DFT results

Compound & Symmetry & System & Theory & Remark & Result & measured \\
\hline
ordered Si$_{0.125}$Ge$_{0.875}$ & Pmm2 & applied [100]–[010] shear of +1.5% & DFT-PBE & - & average nearest-neighbour interatomic distance 2.465 Å; distance from silicon to the closest atom in its first coordination shell 2.439 Å; longest Si–neighbour distance in the first coordination sphere 2.451 Å & - \\
Ti$_{4}$NbZr$_{3}$Si$_{8}$ & Pmm2 & (001) biaxial strain, ε = -0.8% & DFT-PBE & - & electronic density of states near the Fermi level (within about 0.4 eV) 0.582 states/eV per atom; strain energy 1.639 meV/atom; mean biaxial stress (tension positive) -2.005 GPa & - \\
TaBGe2 & R3m & - & PET-MAD-S 1.6 (machine-learned potential) & - & volume per atom 15.2 Å3/atom & - \\
NbTiSr$_{2}$O$_{6}$ & P4/mmm & - & DFT-r2SCAN & - & E$_{form}$ -3.29 eV/atom & - \\
HgZnPI & Pmm2 & +2% biaxial strain in the (001) plane & DFT (LDA) & - & m$_{e}$* 0.15 m0 & - \\
NiYC$_{2}$ & Amm2 & - & MACE-MPA-0 (machine-learned potential) & - & volume per atom 12.4 Å3/atom & - \\
AlSc$_{2}$YN$_{4}$ & I$\bar{4}$m2 & - & PET-MAD-S 1.6 (machine-learned potential) & - & E$_{form}$ -1.77 eV/atom & - \\
GaIn$_{2}$As$_{3}$ & Imm2 & - & DFT (LDA) & - & E$_{form}$ -0.24 eV/atom & - \\
WHfN$_{2}$ & P$\bar{6}$ & (0001) biaxial strain, ε = +2.25% & LAK & - & electronic density of states near the Fermi level (within about 0.4 eV) 0.151 states/eV per atom; strain energy 22.29 meV/atom; mean biaxial stress (tension positive) 13.36 GPa & - \\
ordered Sn$_{0.125}$Ge$_{0.125}$Si$_{0.75}$ & P$\bar{4}$2m & uniaxial strain ε = +2.25% along [110] & GW (G0W0@PBE) & - & calculated lowest direct band-gap energy E$_{dir}$ 0.539 eV & - \\
PtPdEuAs$_{2}$ & P4/nmm & (001) biaxial strain, ε = +1.5% & DFT-PBE & doubtful & electronic density of states near the Fermi level (within about 0.2 eV) 0.966 states/eV per atom; electron spin polarization in an energy window around E$_{F}$ 53.22 % & - \\
ZnCdSSe & Pmm2 & (001) biaxial strain, ε = -1.6% & GLLB-SC & - & calculated electronic band gap 1.83 eV & Cd0.5Zn0.5S0.5Se0.5 (wurtzite, P63mc): band gap 2.43 eV (film, 300 K, optical transmission) \\